With DD-r2SCANH with spin-orbit coupling, we obtain for orthorhombic La2ZrS5 [Pnma, orthorhombic] a calculated energy band gap of 2.07 eV.

With G0W0 with spin-orbit coupling, we obtain for monoclinic GeS2 [C2/c, monoclinic] a calculated energy band gap of 3.24 eV. As measured, GeS2 (phase not stated) has a band gap of 3.4 eV.

With HSE06, we obtain for hexagonal ScBr3 [P63/mmc, hexagonal] a calculated energy band gap of 3.23 eV. In the lab, ScBr3 (R-3) shows an optical gap of 3.5 eV (p to d band edge, approximate, optical absorption).

Calculations on orthorhombic TaNiTe2 [Pmna, orthorhombic] with r2SCAN+rVV10 yield a calculated energy band gap of 0.00 eV.

With HSE06, we obtain for BiSb7Te12 [C2/m] a calculated energy band gap of 0.48 eV.

Calculations on tetragonal Cu2GaBSe4 [I-4, tetragonal] with HSE06 yield a calculated energy band gap of 2.17 eV.

Calculations on tetragonal Mg7NiO8 [P4/mmm, tetragonal] with HSE06 yield a calculated energy band gap of 5.33 eV.

Calculations on La4Si3 [I-43d] with r2SCAN+rVV10 yield a calculated energy band gap of 0.00 eV.

With HSE06, we obtain for hexagonal RbU3O9 [P6/mmm, hexagonal] a calculated energy band gap of 0.00 eV.

Calculations on lime (CaO) (start: r²SCAN) with GW (G₀W₀@r2SCAN) yield a calculated energy band gap of 6.45 eV. Experiment gives it a band gap of 7.0 eV.

Calculations on hexagonal CdS [P63mc, hexagonal] with G0W0 with spin-orbit coupling yield a calculated energy band gap of 2.38 eV. Measurements on CdS (hexagonal (greenockite)) find a band gap of 2.42 eV (direct).

Calculations on rhombohedral ordered Mg0.5Hg0.5Te [R3m, rhombohedral] with G0W0 with spin-orbit coupling yield a calculated energy band gap of 0.88 eV.

With HSE06, we obtain for tetragonal CuCd2GaTe4 [I-42m, tetragonal] a calculated energy band gap of 1.32 eV.

Calculations on orthorhombic ordered Mg0.5Zn0.5Se [Pmn21, orthorhombic] with G0W0 with spin-orbit coupling yield a calculated energy band gap of 3.38 eV.

Calculations on CdGeN2 [Pna21] with HSE06 yield a calculated energy band gap of 2.31 eV.

Calculations on orthorhombic Cu3TaTe2Se2 [Cmm2, orthorhombic] with HSE06+D3 yield a calculated energy band gap of 1.77 eV.

Calculations on orthorhombic CdP2 [Pna21, orthorhombic] with DD-RSH-CAM with spin-orbit coupling yield a calculated energy band gap of 2.15 eV. In experiments on CdP2 (phase not stated), the band gap is 1.93 eV (approximate).

With HSE06, we obtain for monoclinic GeSiS3 [P21/c, monoclinic] a calculated energy band gap of 3.08 eV.

Calculations on tetragonal KAg2PS4 [I-42m, tetragonal] with HSE06 yield a calculated energy band gap of 2.28 eV. In experiments on it, the optical gap is 2.92 eV (at an unstated temperature, from a Tauc plot).

With HSE06, we obtain for monoclinic CoGa8Sn7F40 [C2, monoclinic] a calculated energy band gap of 4.31 eV.

Calculations on rhombohedral Sn3WO6 [R-3, rhombohedral] with HSE06 yield a calculated energy band gap of 1.13 eV.

Calculations on Ba2PdO3 [Immm] with G0W0 with spin-orbit coupling yield a calculated energy band gap of 1.77 eV.

With HSE06, we obtain for hexagonal Sr3SbAs2 [P-62m, hexagonal] a calculated energy band gap of 0.37 eV.

With r2SCANh, we obtain for triclinic NaSr3Zr4(AsO4)8 [P1, triclinic] a calculated energy band gap of 1.73 eV.